DFT results

formula, symmetry, case, lab value, method, remark, average volume per atom [Å³ per atom]
ordered LiMg0.5Cd0.5, Fm-3m, -, -, vdW-DF-cx, -, 18
intermetallic Nb5Mo3, P4/mmm, -, -, vdW-DF2, -, 18
yttrium lutetium gallium boride Y3LuGa2B2, Cm, -, -, GGA-PBEsol, -, 19
SiSn, P63mc, -1% biaxial strain in the (0001) plane, -, r2SCAN+D3(BJ)+SOC, -, 26
niobium titanium ruthenium carbide NbTiRuC, P-6m2, -, -, GGA-PBEsol, -, 13
titanium niobium nitride Ti2Nb2N3, C2/m, -, -, r²SCAN, -, 11
SnIr3Ti3Li3Si2, Imm2, -, -, r²SCAN, -, 14
TaNb5As2P4, Imm2, -3% biaxial strain in the (001) plane, -, GGA-PBEsol, -, 16
Pd2Cu2InSn, I4mm, -, -, GGA-PBEsol, -, 16
intermetallic Y2AlAg, Fm-3m, -, -, GGA-PBEsol, -, 23
magnesium zirconium nitride MgZr3N, Pmmm, (100) in-plane biaxial strain of -1.2%, -, HSE, -, 19
MgCu2SnSe4, P-42m, -, -, r²SCAN, -, 24
Na2MgTiSe4, I-4, at 1 GPa, -, GGA-PBEsol, doubtful: it relaxed to a cell whose proportions differ from the given one's by over 8%, 27
TiP2O6F2, P-3m1, (0001) in-plane biaxial strain of -0.75%, -, SevenNet-l3i5+D3(BJ) (machine-learned potential), -, 13
zinc silicon arsenide, R3m, (11-20) in-plane biaxial strain of -2%, -, HSE, -, 21
Cs2TeCl4IBr, I4mm, -, -, PBEsol+D3, -, 33
yttrium chromium fluoride YCrF6, R-3, (0001) in-plane biaxial strain of -1.5%, -, PBE0, -, 17
potassium aluminum selenide KAlSe2, I-42d, -, -, PET-OMAD-S+D3(BJ) (machine-learned potential), -, 26
AgCuIn2Te4, I-42m, -1% biaxial strain in the (001) plane, -, r2SCAN+D3(BJ), -, 31
Zn4S3Te, R3m, -, -, vdW-DF3-opt2, -, 22
Mg4ZnSe5, R3m, at 3 GPa, -, HSE, -, 24
barium lanthanum niobium oxide Ba2LaNbO6, C2/m, -, "volume = 15.61 Å³/atom (300 K, diffraction)", GGA-PBEsol, -, 16
PbMg2GeAs4, I-4, -, -, MACE-MPA-0 (machine-learned potential), -, 28
LiNbO3-type magnesium metasilicate, -, external pressure of 3 GPa, MgSiO3 (Pbca) at ambient pressure: volume = 10.41 Å³/atom (diffraction), GGA-PBEsol, -, 8
ordered Mg0.4Zn0.6O, I-4m2, (001) in-plane biaxial strain of -2%, -, GGA-PBEsol, -, 12
intermetallic CaGaIn5, P4/mmm, -, -, PET-MAD-S 1.6 (machine-learned potential), -, 26
HgCs2SiSe4, I-42m, -, -, r2SCAN+SOC, -, 33
Y3Ru2Ni, P4/mmm, -, -, LDA, -, 18
intermetallic V3MoW, Cmcm, -, -, HSEsol, -, 14
intermetallic MgZnInSn, P3m1, -, -, PET-MAD-S 1.6 (machine-learned potential), -, 24
lithium hexafluorogermanate, P-31m, -, Li2GeF6 (P321): volume = 10.48 Å³/atom (diffraction), GGA-PBEsol, -, 10
ordered GeTe1.75Se0.25, P3m1, -, -, LDA, -, 26